Simulation summary

compound  space group  system  theory  remark  cell volume per atom [Å^3/atom]  experiment
Sr2Cu2Ag  Immm  -  DFT-PBEsol  -  23  -
HfAgIn  P6_3/mmc  -  r2SCAN+SOC  -  20  -
ordered InAs0.75P0.25  Cm  -  GFN1-xTB (tight binding)  -  28  -
Fe2Co2NiPt3  Fmmm  -  DFT-PBEsol  -  13  -
LiYTe2  P3m1  -  TM  -  30  -
NbWS4  P2/m  -  rVV10  -  19  -
Al4GeO8  C2/m  +1% uniaxial strain along [100]  DFT-PBEsol  -  10  -
V5Al  Cmmm  -  MS-B86bl  -  14  -
BaTiN2  P4/nmm  -  DFT-PBEsol  -  16  -
Mn3BiI3  Pm  -  HSE12s  not the ground state; doubtful: it relaxed to a cell whose proportions differ from the given one's by over 8%  41  -
W4Cu  I4/mmm  -  MACE-MPA-0 (machine-learned potential)  -  15  -
Sr2AsI  R-3m  -  DFT-PBEsol  -  35  -
HfTiWN3  I4mm  -  MACE-MPA-0 (machine-learned potential)  -  11  -
Cu2GaGe3  P-4m2  -  DFT (r2SCAN)  -  17  -
chlorine monofluoride (ClF)  P2_1/c  P = 1.5 GPa  r2SCAN+D3(BJ)  -  17  -
Mg5CdTe2SSe3  Pmm2  -  DFT (r2SCAN)  -  22  -
ScSb3Se4S2  Pm  -  MACE-MPA-0+D3(BJ) (machine-learned potential)  -  25  -
ordered Ge0.6Si0.4  R-3m  -  hybrid DFT (HSE06)  -  22  -
Na2Rh  Fm-3m  -  optB88-vdW  -  25  -
tetradymite Bi2Te2S  -  -  rVV10  -  33  volume = 32.29 Å³/atom (diffraction)
Nb2GaAl3  R-3m  -  r2SCAN+SOC  -  16  -
RuIrGa2  P4/mmm  -  PET-OMAD-S (machine-learned potential)  -  13  -
Ag2ZnGa  Fmmm  -  hybrid DFT (HSE06)  -  17  -
NaLi3TiS4  P-43m  -  PET-OMat-S (machine-learned potential)  -  23  -
CdAlSbSe  R3m  under biaxial strain of -1.2% in the (0001) plane  DFT-PBEsol  -  28  -
MgNiGa  I4mm  -  HISS  -  14  -
magnesium metatitanate (MgTiO3)  R32  -  DFT (r2SCAN)  -  11  MgTiO3 (R-3): volume = 10.25 Å³/atom (diffraction)
MoSeTe  P-3m1  -  r2SCAN+rVV10  -  23  -
CaSiAs2  I-42d  -  DFT-PBEsol  -  23  -
TiCu3  Pmmn  -3% uniaxial strain along [010]  EAM (force field)  -  13  -
ordered Zn0.5Hg0.5S  P3m1  -  r2SCAN+SOC  -  23  -
ordered Mg0.5Cd0.5Se  R3m  -3.6% uniaxial deformation along [0001]  SevenNet-0 (machine-learned potential)  -  28  -